Computed values

Fe2 Mn1 Ni3 in P2/m by DFT-PBEsol → calculated band gap 0.0 eV
N1 O1 P1 in I212121 by DFT (r2SCAN) → energy of formation -1.4 eV per atom [measured: N1 O1 P1 (alloy, I-42d): formation enthalpy = -371.7 kJ/mol (298 K, high-temperature solution calorimetry in sodium molybdate melt)]
Al1 F6 Sr1 in Fm-3m, +3.6% (001) biaxial strain by hybrid DFT (HSE06) → lowest optical phonon at the zone centre (negative if imaginary) 61.37 cm⁻¹
CaNi2LiZn2 in P-3m1 by MACE-MPA-0 (machine-learned potential) → volume 17 Å³ per atom
Al1 H1 P1 Rb1 in P63mc, -1.5% (0001) biaxial strain by B3LYP+SOC → calculated band gap 3.4 eV
Ir4 P4 S1 Te3 in R3, +3% (0001) biaxial strain by DFT-PBEsol (remark: without LO-TO splitting) → top optical phonon 383 cm⁻¹
Y2Ir2Ag in Immm by N12 → volume 20 Å³ per atom
Ag2CdGeSe3Te in Cm, +0.8% biaxial strain in the (010) plane by DFT-PBEsol → energy relative to the unstrained cell 0.811 meV/atom, mean in-plane stress, positive in tension 0.602 GPa
CuAgMnSnSe4 in I-4, on the lattice of CuAgHgSnSe4 by DFT-PBEsol → net moment 0.6 μB per atom
S5 Sn2 Te1 W1 in P3m1 by rVV10 (remark: without LO-TO splitting) → top optical phonon 384 cm⁻¹
Mg4CdZnS6 in P2/m by DFT-PBEsol → mean distance from the S site to its 6 nearest neighbours 2.600 Å
Al3 As3 In2 P2 in R3m, +1% biaxial strain in (0001), no Poisson relaxation by DFT-PBEsol → calculated smallest direct gap 1.182 eV
Au1 La1 Y1 Zn1 in P4mm by MACE-MPA-0 (machine-learned potential) → shear modulus (Hill average) 25.02 GPa, Young's modulus (Hill average) 65.75 GPa, elastic constant C11 82.48 GPa, elastic constant C12 44.20 GPa, elastic constant C13 46.08 GPa, elastic constant C33 93.39 GPa
CuPt in Pmma by WC → density of states within about 0.4 eV of the Fermi level 1.023 states/eV per atom
Ag1 Sb1 in I41/amd by hybrid DFT (HSE06) (remark: doubtful) → mean Fermi velocity 8.898 10⁵ m/s
Ca1 Ga1 Zr1 in P4/nmm by DFT (r2SCAN) → energy of formation -0.4 eV per atom
Bi1 Mg2 O6 Sb1 in R-3 by DFT (r2SCAN) → mean electron mass 0.39 electron masses
As1 In2 N1 in R3m by r2SCAN+rVV10 → density of states within about 0.2 eV of the Fermi level 0.160 states/eV per atom, mean Fermi velocity 3.710 10⁵ m/s
S3 Se1 Zn4 in P-4m2 by DFT (r2SCAN) (remark: without LO-TO splitting) → top optical phonon 330 cm⁻¹
Cs4BeSb2 in R-3m by PET-OMat-S (machine-learned potential) → shear modulus (Hill average) 4.42 GPa, Young's modulus (Hill average) 11.56 GPa, elastic constant C11 17.05 GPa, elastic constant C12 7.56 GPa, elastic constant C13 4.40 GPa, elastic constant C33 24.28 GPa
C2 Ge1 Si7 in Imm2 by PET-OMAD-S (machine-learned potential) → energy of formation 0.3 eV per atom
Hg1 Mg2 Se5 Zn2 in I-4m2 by DFT-PBEsol → energy of formation -0.8 eV per atom
HfAgZnIn in P4mm by DFT-PBEsol → elastic constant C13 90.27 GPa, elastic constant C33 137.4 GPa, elastic constant C44 58.98 GPa, Poisson's ratio (Hill average) 0.323, longitudinal speed of sound in a polycrystal 3.919 km/s, transverse speed of sound in a polycrystal 2.004 km/s
scheelite scandium vanadate, -0.75% (001) biaxial strain by PET-OMat-S (machine-learned potential) → volume 11 Å³ per atom [measured: unstrained ScVO4 (I41/amd): volume = 11.72 Å³/atom (diffraction)]
Ir4 Nb1 in I4/m by PET-OMat-S (machine-learned potential) → bulk modulus 291 GPa
Ge2 Pd1 Pt1 Ti2 in P-4m2 by BEEF-vdW → energy of mixing from TiPtGe and TiPdGe in the F-43m structure 1.030 meV/atom
Mg2 S1 Te3 Zn2 in Pmm2, uniaxial strain ∥ [100]: +3% by PBEsol+U → energy relative to the unstrained cell 3.630 meV/atom, uniaxial stress, positive in tension 1.436 GPa
Ga2 Mg6 N1 in Fm-3m by MS0 → energy of formation -0.3 eV per atom
Ag2 Mg1 Se4 Sn1 in I-4 by PET-MAD-S 1.6 (machine-learned potential) (remark: without LO-TO splitting) → top optical phonon 281 cm⁻¹
Ga1 In1 S4 Zn1 in I-4 by DD-r2SCANH → calculated band gap 3.5 eV
Al2 Ga1 In1 N4 in R3m, -3.6% biaxial strain in (0001), no Poisson relaxation by DFT-PBEsol → calculated smallest direct gap 0.968 eV
C1 Ge1 Si1 in P3m1, P = 1.5 GPa by DFT (LDA) → density of states within about 0.2 eV of the Fermi level 0.180 states/eV per atom